Crystal	Symmetry	lab value	Theory	Formation energy from the elements [eV/atom]
tetragonal LaMg$_2$Si$_2$	P4/mmm, tetragonal	-	r²SCAN	-0.53
CaLa5Si12ON21	Cm	-	HSE	-1.45
triclinic Na$_3$SrTaO$_5$	P$\bar{1}$, triclinic	-	r²SCAN	-2.59
tetragonal Ba$_3$AlO$_4$F	I4/mcm, tetragonal	-	r2SCAN+rVV10	-3.35
Sr4LaSbTe2Se2	R3m	-	r2SCAN+rVV10	-2.03
Ta5SeS2	Pm	-	r2SCAN+D4	-0.69
orthorhombic ordered GaSb$_{0.125}$As$_{0.875}$	Pmn2$_1$, orthorhombic	-	r²SCAN	-0.40
skutterudite IrSb$_3$	-	formation enthalpy -182 kJ/mol (powder, high-temperature direct synthesis calorimetry)	r2SCAN+rVV10	-0.39
monoclinic ScZrW$_2$MoC$_5$	Pm, monoclinic	-	LDA	-0.48
tetragonal LiRhGeO$_4$	P4$_1$22, tetragonal	-	HSE	-1.64
tetragonal Fe$_4$SiSb	P4/mmm, tetragonal	-	r²SCAN	0.40
triclinic LaTiSbO$_6$	P$\bar{1}$, triclinic	-	HSEsol	-2.78